Simulation summary

Al6AsSb5 (Cm)
functional: SCAN
remark: doubtful
mean electron mass: 0.15 m_e

orthorhombic TiVGa₅ (Pmc2₁, #26)
functional: DFT (PBE)
energy of formation: -0.3 eV/atom

rhombohedral Zr₃Si₃N₈ (R3̄m, #166)
functional: PET-OMat-S (machine-learned potential)
volume: 11 Å³/atom

cubic Mo₄FeS₈ (F4̄3m, #216)
functional: DFT (r2SCAN)
remark: doubtful: it includes the strain energy of another functional's geometry
energy of formation: -0.8 eV/atom

orthorhombic W₂TiVO₈ (Pmmm, #47)
functional: PW91
remark: doubtful
density of states within about 0.4 eV of the Fermi level: 0.610 states/eV per atom

tetragonal Sr₂HfRuO₆ (P4/mmm, #123)
functional: rVV10
energy of formation: -2.7 eV/atom

orthorhombic ordered Mo₀.₂₅W₀.₇₅S₂ (Imm2, #44), biaxially strained by -3% in the (010) plane, cell otherwise fixed
functional: r2SCAN+rVV10
hole mass (harmonic mean over directions): 0.803 m_e
energy relative to the unstrained cell: 33.96 meV/atom
mean in-plane stress, positive in tension: -10.55 GPa

In2ClBr, sheet
functional: DFT (r2SCAN)
remark: doubtful
ionization energy: 5.3 eV

monoclinic NbWTi₂O₈ (P2/m, #10), +1% isotropic strain within the (010) plane
functional: PET-OMAD-S (machine-learned potential)
volume: 11 Å³/atom

rhombohedral Ti₄WC₅ (R3̄m, #166), +1% axial strain in the [0001] direction
functional: rev-vdW-DF2
density of states within about 0.2 eV of the Fermi level: 0.236 states/eV per atom

BaZrO3 (P4mm), on the lattice of PbZrO3
functional: HSE06@PBE
calculated band gap: 5.0 eV
measured: unstrained BaZrO3 (perovskite, Pm-3m): band gap = 5.0 eV (powder, optical spectroscopy)

In5NAs4 (Cm)
functional: PBE+SOC
remark: doubtful: it includes the strain energy of another functional's geometry
energy of formation: -0.1 eV/atom

orthorhombic AuAlSe₂ (Pmn2₁, #31), -2.4% axial strain in the [100] direction
functional: PBE0@PBE
remark: doubtful: the step to a band edge, which was taken from another method's bands, may not hold here
calculated smallest direct gap: 1.545 eV

zinc-blende BP (F-43m)
functional: HSE06@PBE
calculated smallest direct gap: 4.349 eV
measured: BP (F-43m): smallest direct gap = 4.25 eV (film, photo- and electroreflectance)

tetragonal Zr₃Nb₃C₂N₄ (P4mm, #99)
functional: PET-MAD-S 1.6 (machine-learned potential)
lowest optical phonon at the zone centre (negative if imaginary): 69.58 cm⁻¹

monoclinic In₂Al₂S₅O (C2, #5), -1% axial strain in the [100] direction
functional: DFT (PBE)
mean electron mass: 0.15 m_e

LaCo3Si (P4/nmm)
functional: DFT (PBE)
volume: 16 Å³/atom

trigonal K₂PdC₂ (P3̄m1, #164), lattice fixed to that of Rb₂PdC₂
functional: HSE06@PBE
calculated band gap: 2.2 eV
measured: K2PdC2 (P-3m1): optical gap = 2.55 eV (at the absorption edge's inflection point, at an unstated temperature, by diffuse reflectance, on a powder)

Cd5HgSe3Te3 (Cm), +0.5% uniaxial strain along [100]
functional: DFT (PBEsol)
lattice constant a: 7.755 Å
lattice constant b: 13.33 Å
lattice constant c: 7.729 Å
density: 6.107 g/cm³
mean distance to the nearest neighbour: 2.683 Å
shortest distance from Te to its first shell of neighbours: 2.775 Å

orthorhombic ScCrH₂ (Pmmm, #47), lattice fixed to that of ScVH₂
functional: DFT (r2SCAN)
density of states within about 0.2 eV of the Fermi level: 0.342 states/eV per atom
mean Fermi velocity: 3.673 10⁵ m/s
spin polarisation near the Fermi level: -10.90 %
largest spin moment on one atom: 2.123 μB

HfSiO4 (C2)
functional: HSE03
calculated smallest direct gap: 5.993 eV

trigonal AlB₃N₄ (P3m1, #156), -2% isotropic strain within the (112̄0) plane
functional: DFT (PBE)
strain normal to the (11-20) plane: 0.808 %

monoclinic ordered GaP₀.₂₅As₀.₅Sb₀.₂₅ (Pm, #6), -1.2% isotropic strain within the (001) plane
functional: GFN1-xTB (tight binding)
volume: 24 Å³/atom

SnGe7Si2 (R3m), +2% biaxial strain in the (0001) plane, other dimensions held
functional: PET-MAD-S 1.6 (machine-learned potential)
energy relative to the unstrained cell: 8.529 meV/atom
mean in-plane stress, positive in tension: 2.791 GPa